In experiments on Cr5B3 (I4/mcm) at ambient pressure, the volume is 9.91 Å³/atom (diffraction). Calculations on Cr₅B₃ [I4/mcm] (at 12 gigapascals) with r2SCAN-L yield a mean atomic volume of 8.7 Å^3/atom.

Calculations on TaNi₄Al₃ [P4/mmm] with PBEsol yield a mean atomic volume of 12.2 Å^3/atom.

With PBEsol, we obtain for Hf₂ZrSiSe₈ [P4̄2m] a mean atomic volume of 22.1 Å^3/atom.

With HSE06+D3, we obtain for C₈H₇ClO₂Ru [P1̄] (at 2 gigapascals) a mean atomic volume of 10.4 Å^3/atom.